Computed values

According to rSCAN, an ultrathin sheet of Y₂CI₂ (space group R-3m, #166) (1L) has an electron affinity (EA) of 4.57 eV.
At the HSE06 hybrid DFT level, a (110)-oriented La₅Se₄S surface (space group I4/mmm, #139) (12.0 Å thick film) shows a calculated energy band gap of 0.00 eV.
At the r2SCAN meta-GGA level, Mo₃As₂P (space group R32, #155) shows a DOS within ~0.4 eV of EF of 0.430 states/eV per atom and an alloy formation enthalpy from the P-6m2 parent compounds MoP and MoAs of 17.25 meV atom⁻¹.
At the DFT (PBEsol) level, a (10-10)-oriented VRbBr₃ surface (space group P6₃/mmc, #194) (12.7 Å thick film) shows an ionization energy of 2.62 eV.
According to HSE06 hybrid DFT, a (100)-oriented Pd₂BaGeAs surface (space group I4/mmm, #139) (4.4 Å thick film) has a DOS within ~0.2 eV of EF of 0.663 states/eV per atom.
At the HSE06 hybrid DFT level, the neutral Oᵢ defect in Sc₄H₁₁F (space group Cm, #8) (32-atom supercell, elemental reference states) (remark: doubtful: it includes the strain energy of another functional's geometry) shows a formation enthalpy of -3.23 eV.
At the r2SCAN meta-GGA level, a (101)-oriented Al₃NiCo₂ surface (space group P4/mmm, #123) (10.7 Å thick film) shows a work function Φ of 4.07 eV.
At the HSE06 hybrid DFT level, a (11-20)-oriented BiSrCsBr₆ surface (space group P312, #149) (7.6 Å thick film) shows an electron affinity (EA) of 2.57 eV.
At the r2SCAN meta-GGA level, the Hf_V defect in Al₂VB₂O₇ (space group R32, #155) (1 of 4 replaced) shows a lattice parameter a of 4.666 Å, a lattice parameter c of 23.14 Å, a ⟨dNN⟩ (dopant site, 6-fold coordination) of 2.261 Å and a relative variation of the volume per atom of 1.122 %.
According to r2SCAN+D3(BJ), β-GaSe (space group P63/mmc) has a lattice parameter a of 3.755 Å and a lattice parameter c of 16.18 Å. Experimentally, GaSe (P63/mmc) has a = 3.76, c = 15.94 Å (X-ray diffraction).
According to SOGGA, the Ge_Bi defect in InBiO₃ (space group R3c, #161) (1 of 8 replaced) (remark: doubtful: it includes the strain energy of another functional's geometry) has a substitutional energy of 1.09 eV.
According to HSE06 hybrid DFT, the Ge_In defect (11-fold site) in In₅PtCa (space group P4/mmm, #123) (1 of 20 replaced) has a DOS within ~0.4 eV of EF of 0.316 states/eV per atom.
At the DFT (PBEsol) level, Y5Cu4Al (space group P4/mmm) shows a bulk modulus B0 of 76 GPa.
According to HSE06 hybrid DFT, the neutral Vac_P defect (site 1 of 6) in AlGa₂In₃P₆ (space group Pm, #6) (24-atom simulation cell) (remark: doubtful: the cells may be in different spin or electronic states, so their differences needn't come from the stated change) has a calculated largest spacing between adjacent energy levels near the Fermi level of 0.812 eV, a total spin moment per cell of 0.000 μB and a highest spin magnetic moment among all atomic sites of 0.000 μB.
According to r2SCAN meta-GGA, TaHfSb₂ (space group P2₁, #4) has a transverse wave speed cT in a polycrystalline solid of 2.347 km s⁻¹ and an elastic-constant Debye temperature TD of 283.1 K.
At the DFT (PBEsol) level, a (110)-oriented Zn₅Ag₄Hf surface (space group P4/mmm, #123) (4.3 Å thick film) shows a work function Φ of 4.31 eV.
According to r2SCAN meta-GGA, Na3NpO4 (space group Fmmm) has a total spin moment per cell of 8 μB and a highest spin magnetic moment among all atomic sites of 2.280 μB.
According to DFT (PBEsol), YLuNBi (space group P4/nmm, #129) has a volume of 22.1 Å^3/atom.
At the r2SCAN meta-GGA level, BaSiGe (space group P2/c) shows an average distance d_avg from Si to the 3 nearest atoms of 2.488 Å.
At the EAM (force field) level, a (101)-oriented AgNiZr₄ surface (space group P4/mcc, #124) (6.2 Å thick film) shows a surface energy γ of 1.60 J m-2.
According to HISS, a (110)-oriented Zn₂AgPd surface (space group Fm-3m, #225) (10.8 Å thick film) (remark: doubtful: it includes the strain energy of another functional's geometry) has a surface energy γ of 1.08 J m-2.
At the DFT (PBEsol) level, a slab model of the (100) surface of PdLaSb₂ (roughly 9 Å in thickness, outermost Sb sites occupied by Bi) shows a mean NN distance of 2.830 Å, a z_max − z_min of the atomic positions of 7.770 Å and a shortest interatomic distance between a substituted site and the remainder of the film of 2.718 Å.
According to HSE06 hybrid DFT, CuSc₅Se₂S₆ (space group R3m, #160) has a heat of formation of -1.87 eV atom⁻¹.
According to SCAN+rVV10, a (110)-oriented Ga₂Co₃Fe surface (space group P4/mmm, #123) (8.0 Å thick film) (remark: doubtful) has a work function Φ of 4.92 eV.
At the DFT-LDA level, CaBa₅ (space group P-62m, #189) shows a heat of formation of 0.01 eV atom⁻¹.
According to PET-OMat-S (machine-learned potential), RuCo2Ni2Al5 (space group Amm2) has a bulk modulus B0 of 171 GPa.
At the GAM level, La₄Te₃S₅ (space group P2, #3) shows a volume of 27.9 Å^3/atom.
At the DFT-LDA level, Sn substituting for Se in wurtzite CdSe (space group P63mc) (1 in 18) (remark: doubtful: the moment doesn't fit the electron count, so bands are partly filled on this k-mesh) shows a total spin moment per cell of 2.25 μB and a highest spin magnetic moment among all atomic sites of 0.497 μB.
According to HSE06@PBE, a (001)-oriented m-ZrO₂ surface (10.4 Å thick film) has an electron affinity (EA) of 2.80 eV. In experiments on ZrO2 (phase not stated), the electron affinity is 2.07 eV.
According to r2SCAN meta-GGA, the Ga_B defect in Cu₂Rh₄Sc₂B (space group I4/mmm, #139) (1 of 4 replaced) has a lattice parameter a of 5.795 Å, a lattice parameter c of 7.527 Å, a ⟨dNN⟩ (dopant site, 6-fold coordination) of 2.302 Å and a relative variation of the volume per atom of 3.282 %.
At the HSE06 hybrid DFT level, the Ti_Zr defect (8-fold site) in Zr₃GeO₈ (space group I-42m, #121) (1 of 12 replaced) shows a substitutional energy of 2.45 eV.
According to HISS, a (10-10)-oriented MnCsBr₃ surface (space group P6₃/mmc, #194) (19.6 Å thick film) (remark: not the ground state) has a calculated energy band gap of 4.81 eV.